Computed values

Calculations on HgH2PO4 [P2_1/c, no. 14] with HSE yield a calculated minimum direct band gap of 4.55 eV and a calculated electronic band gap Eg with SOC included of 4.57 eV.

With Boltzmann equation in PET-MAD, on a structure that the potential relaxed and DFT didn't, we obtain for YPO4 (yttrium phosphate) [P6_222, no. 180] (temperature: 300) a wave-like tunneling fraction of κL at 300 K from the Boltzmann transport equation with a machine learning potential of 11.02 %, a proportion of heat-carrying phonon scattering due to 4-phonon interactions at 300 K (Peierls-Boltzmann equation, machine-learning force field) of 10.5 %, a MLIP-BTE mean free path Λ50 at 50% thermal conductivity accumulation at 300 K of 13.3 nm, a lattice thermal conductivity along the a axis at 300 K from the Boltzmann transport equation with a machine learning interatomic potential of 2.60 W/m·K, a κL along b at 300 K (BTE, MLIP) of 2.60 W/m·K and a lattice thermal conductivity along the c axis at 300 K (BTE, MLIP) of 4.42 W/m·K. In the lab, YPO4 (I41/amd) shows a thermal conductivity of 12.02 W/(m K) (polycrystal, 98% dense, 293 K, from thermal diffusivity and specific heat).

With r²SCAN+D4, we obtain for Te3SeO8 [P-1, no. 2] (remark: without LO-TO splitting) a highest phonon wavenumber at q = 0 (without LO–TO splitting) of 801 cm^-1.

Calculations on Ba4SrFeRu2O12 [P4, no. 75] with r²SCAN+U yield a bulk modulus B of 112 GPa.

With r²SCAN, we obtain for CdTi2O5 [Cmcm] a formation enthalpy of -2.83 eV atom⁻¹.

Calculations on BaCu2O4 [I41/a] with r²SCAN+U yield a bulk modulus B of 113 GPa.

Calculations on CeNiPb [F-43m] (temperature: 300) with Boltzmann equation in r²SCAN yield a κl,avg at T = 300 K (r²SCAN) of 7.31 W/m·K, a r2SCAN BTE phonon thermal conductivity κph in the direction of poorest heat conduction at 300 K of 7.31 W/m·K, a r2SCAN Boltzmann-transport lattice thermal conductivity anisotropy (highest/lowest direction) at 300 K of 1.00, a r2SCAN BTE mode-averaged phonon linewidth normalized by frequency at 300 K of 0.95 % and an off-diagonal share of the lattice thermal conductivity at 300 K from r2SCAN Boltzmann transport of 1.39 %.

With r²SCAN+rVV10, we obtain for CdTiSnS4Cl2 (01-16) [P3m1, no. 156] a surface energy of 0.32 J m-2.